Calculated properties

## Mo4S7Se [R3m]
SevenNet-l3i5 (machine-learned potential) results
bulk modulus B_0: 67 GPa

## AlAg2BC2 [P-6m2], 2 GPa
DFT-PBEsol results
a-axis length: 3.100 Å
c lattice constant: 8.437 Å
density ρ: 6.564 g cm⁻³
mean nearest-neighbor separation: 2.094 Å
⟨d_NN⟩ (Ag site, 18-fold coordination): 2.878 Å

## Si3GeO8 [Pmmm], +1.5% uniaxial strain along [100]
DFT-PBEsol results
calculated band gap E_g: 3.74 eV

## Cr2LaKO6 [P4/mmm]
DFT-r2SCAN results
remark: doubtful
spin polarization near the Fermi level: 100 %

## Ti3Nb2N5 [Immm], lattice fixed to that of Hf2Ti3N5
DFT-PBEsol results
mean nearest-neighbor separation: 2.141 Å
⟨d_NN⟩ (Nb site, 6-fold coordination): 2.201 Å

## hexagonal-diamond Ge [P63/mmc], +3% uniaxial strain along [11-20]
DFT-r2SCAN results
lowest Γ-point phonon frequency excluding acoustic modes (imaginary reported as negative): 56.77 cm^-1

## Mn2AlB2 MAB phase [Cmmm], +2.4% uniaxial strain along [100]
PW91 results
N(E) within ~0.2 eV of E_F: 0.582 states/eV per atom
spin polarization near the Fermi level: 22.33 %
largest on-site spin moment: 0.302 μ_B
experiment: unstrained Mn2AlB2 (Cmmm): ordered moment = 0.71 μB (for Mn, 1.6 K, neutron powder diffraction)

## Ge2Sc2O5 [P-3m1]
rVV10 results
electron band mass: 0.67 mₑ

## zinc-blende gallium bismuthide
DFT-PBEsol results
calculated band gap E_g: 0.00 eV

## SnZrSrCaO6 [P4/mmm]
DFT-PBE results
formation energy per atom: -2.77 eV atom⁻¹

## NbTaN2 [P-6m2], uniaxial strain ∥ [1-100]: +3.6%
DFT-r2SCAN results
N(E) within ~0.2 eV of E_F: 0.043 states/eV per atom

## W2N [P-31m]
MACE-MPA-0 (machine-learned potential) results
volume per atom: 12.5 Å³/atom

## Pd4SiGe3 [Pm]
optB88-vdW results
volume per atom: 16.7 Å³/atom

## fluorite-type cobalt disilicide
GFN1-xTB (tight binding) results
VRH shear modulus G: 43.75 GPa
Young's modulus E in the Hill approximation: 121.1 GPa
elastic stiffness constant C11: 217.0 GPa
elastic stiffness constant C12: 151.3 GPa
elastic stiffness constant C44: 53.03 GPa
experiment: Young's modulus = 160 GPa, C11 = 225 GPa (single crystal, 298 K, ultrasonic), C12 = 138 GPa (single crystal, 298 K, ultrasonic), C44 = 84 GPa (single crystal, 298 K, ultrasonic)

## Al2B4N5P [Cm], +1.6% biaxial strain in the (001) plane, other dimensions held
rev-vdW-DF2 results
calculated band gap E_g: 1.13 eV

## RuTiSr2O6 [I4/m], +1.6% (001) biaxial strain
DFT-PBEsol results
remark: doubtful: the run may have ended in a false, metastable or unconverged electronic or spin state
N(E) within ~0.2 eV of E_F: 0.565 states/eV per atom
largest on-site spin moment: 0.004 μ_B